Calculated properties

coesite (SiO2), +1% biaxial strain in the (100) plane; GW (G₀W₀@r2SCAN); calculated direct gap Eg,dir: 9.073 eV; median energy of optical transitions: 17.04 eV [experiment: unstrained SiO2 (P42/mnm): optical gap = 8.75 eV (single crystal, 290 K, optical absorption threshold)]
HgInGa4Se8 in P-42m, +1% biaxial strain in the (001) plane, other dimensions held; WC; density of electronic states g(E) within roughly 0.4 eV on either side of the Fermi level: 0.250 states/eV per atom
L12 TiPd3, +2.4% biaxial strain in the (111) plane; optB88-vdW; elastic strain energy: 18.15 meV per atom; average in-plane stress (σxx + σyy)/2 (tensile > 0): 7.397 GPa
SnPt4S7Se3 in P3m1, at 1.5 GPa; rev-vdW-DF2; mean atomic volume: 19.1 A^3/atom
orthorhombic SrCuNi2F8 (strontium copper nickel fluoride) in Cmmm, No. 65; r²SCAN; maximum atom-resolved spin moment: 1.772 μ_B
Ir6NiRu in Cmmm, +2.4% biaxial strain in the (001) plane, other dimensions held; PBEsol (remark: doubtful: the average over energy may be far from the value at the Fermi level itself, and can even change the other way); density of electronic states g(E) within roughly 0.2 eV on either side of the Fermi level: 1.175 states/eV per atom
Mo2Ag3Co3 in Amm2, +1.5% uniaxial strain along [010]; PBEsol; magnetic moment: 0.04 μ_B/atom
monoclinic Br1 Cd1 Cl1 F1 K1 in Pm, No. 6, Pm order with 57% unlike pairs; r²SCAN; unit cell dimension a: 7.443 Å; cell length b: 4.045 Å; lattice constant c: 9.734 Å; density ρ: 3.487 g/cc; average nearest-neighbor distance ⟨dNN⟩: 2.456 Å
monoclinic ordered CsRbAuP0.5As0.5 in Pm, No. 6, on the lattice of Cs2Rb2Ag2PAs; HSE06; calculated bandgap energy: 1.45 eV
tetragonal Mg1 Pb4 S1 Se4 in I4/m, No. 87; rSCAN; calculated bandgap energy: 1.16 eV
TaNiGa in P-62m; TPSS; density of electronic states g(E) within roughly 0.2 eV on either side of the Fermi level: 0.471 states/eV per atom
Sc2GaSb in Cmcm, -1.2% uniaxial strain along [001]; HSEsol; mean atomic volume: 22.0 A^3/atom
trigonal Ti3TaCd2C2 (titanium tantalum cadmium carbide) in P3m1, No. 156, on the lattice of Ti3TaIn2C2; PET-MAD-S 1.6 (machine-learned potential); Hill shear modulus: 74.55 GPa; Young's modulus E in the Hill approximation: 187.6 GPa; elastic tensor component C11: 232.3 GPa; elastic tensor component C12: 67.02 GPa; elastic tensor component C13: 80.69 GPa; elastic tensor component C33: 243.5 GPa
rhombohedral ordered MgS0.25Te0.75 in R3m, No. 160; MACE-MPA-0 (machine-learned potential); bulk modulus B: 43 GPa
rhombohedral BaSrRhGe (barium strontium rhodium germanide) in R3m, No. 160, -2% biaxial strain in the (0001) plane; optB88-vdW (remark: doubtful); ⟨vF⟩: 2.416 10⁵ m/s
monoclinic Cs4IrS4 (cesium iridium sulfide) in C2/m, No. 12, -1.5% uniaxial strain along [100]; r²SCAN (remark: not the ground state); mean atomic volume: 36.1 A^3/atom
Mg2LaTaO6 in R-3, +1% uniaxial strain along [11-20]; DD-RSH-CAM; calculated bandgap energy: 7.05 eV
cubic W-Cu compound WCu7 in Fm-3m, No. 225, on the lattice of WCo7; HSE12s; magnetic moment: 0.46 μ_B/atom
rhombohedral Al2 As7 B3 Ga2 in R3m, No. 160, +1.5% biaxial strain in the (0001) plane; PBEsol (remark: doubtful: the gap is so narrow that the bands may be crossed or inverted); calculated direct gap Eg,dir: 0.025 eV
cubic Ti3NbN (titanium niobium nitride) in Pm-3m, No. 221, on the lattice of Hf3NbN; r²SCAN; density of electronic states g(E) within roughly 0.2 eV on either side of the Fermi level: 0.657 states/eV per atom; Hill shear modulus: 47.79 GPa; Young's modulus E in the Hill approximation: 119.4 GPa; elastic tensor component C11: 109.8 GPa; elastic tensor component C12: 63.96 GPa; elastic tensor component C44: 77.77 GPa
monoclinic Ag2 O4 Si1 Zn1 in Pc, No. 7, -1.6% biaxial strain in the (001) plane; PBEsol (remark: doubtful); mh* (harmonic average over directions): 2.934 m0
hexagonal LiAl2B6 (lithium aluminum boride) in P6/mmm, No. 191; HSE06; bulk modulus B: 184 GPa
tetragonal Ni3P2 (nickel phosphide) in P-4m2, No. 115; PET-OMat-S (machine-learned potential); Hill shear modulus: 32.65 GPa; Young's modulus E in the Hill approximation: 92.08 GPa; elastic tensor component C11: 202.4 GPa; elastic tensor component C12: 153.4 GPa; elastic tensor component C13: 140.5 GPa; elastic tensor component C33: 274.6 GPa
In4AlN4As in R3m, -2.4% uniaxial strain along [0001]; PBEsol; mean atomic volume: 16.3 A^3/atom
trigonal Ba3Nb2TiO9 (barium niobium titanium oxide) in P-3m1, No. 164; r²SCAN; density of electronic states g(E) within roughly 0.4 eV on either side of the Fermi level: 0.241 states/eV per atom
tetragonal Nb-Ir-In compound Nb2Ir2In in P4/mbm, No. 127; LAK; density of electronic states g(E) within roughly 0.2 eV on either side of the Fermi level: 0.513 states/eV per atom
orthorhombic Ca-Gd-Ir-Pt compound CaGdIrPt in Amm2, No. 38; MACE-MPA-0 (machine-learned potential); mean atomic volume: 22.9 A^3/atom
tetragonal Pd-Li compound PdLi8 in I4/mmm, No. 139; BEEF-vdW; formation energy per atom: -0.14 eV atom⁻¹
FeCo2Sn in P4/mmm; r²SCAN; density of electronic states g(E) within roughly 0.2 eV on either side of the Fermi level: 0.242 states/eV per atom; ⟨vF⟩: 6.631 10⁵ m/s; near-EF spin polarization: 21.19 %; maximum atom-resolved spin moment: 3.165 μ_B
monoclinic VTe3 (vanadium telluride) in P21/m, No. 11; rev-vdW-DF2; average distance from the V site to its 7 nearest neighbors: 2.752 Å
Ti2VIr2CoAl2 in I-4; PBEsol; magnetic moment: 0.34 μ_B/atom
tetragonal Rh8Ge (rhodium germanide) in I4/mmm, No. 139, +1.5% biaxial strain in the (110) plane; HSE06; density of electronic states g(E) within roughly 0.2 eV on either side of the Fermi level: 1.017 states/eV per atom